## Bi3Se4 (space group R-3m)
vdW-DF-cx results
enthalpy of formation: -0.31 eV/atom
experimental value: formation enthalpy = -204.5 kJ/mol, or -0.3028 eV/atom (powder, 298 K, EMF of concentration cells)

## Dy2MgSi2 (space group P4/mbm)
r²SCAN results
enthalpy of formation: -0.79 eV/atom

## thortveitite-type Sc2Ge2O7 (space group C2/m), neutral O vacancy
r²SCAN results
net magnetic moment of the vacancy supercell relative to the pristine supercell: 0.00 μB

## Sc2Ti2O7 (space group C2/m)
r²SCAN results
separation between the self-trapped electron level and the bottom of the conduction band: 1.32 eV
self-trapping energy of the electron polaron: 0.56 eV